Calculations on ordered In0.5Ga0.5P (P3m1) with vdW-DF yield a cell volume per atom of 25.1 Å³ per atom. With DFT-LDA, we obtain for Pd2Ge (P63/mmc) a cell volume per atom of 14.3 Å³ per atom. With SevenNet-0 (machine-learned potential), we obtain for MgCd4Zn3O8 (Pm) (-2.4% uniaxial strain along [001]) a cell volume per atom of 14.5 Å³ per atom. With DFT (PBEsol), we obtain for Mo2N (I41/amd) (+1.5% [100] uniaxial strain) a cell volume per atom of 11.8 Å³ per atom. In experiments on unstrained Mo2N (I41/amd), the volume is 11.76 Å³/atom (diffraction).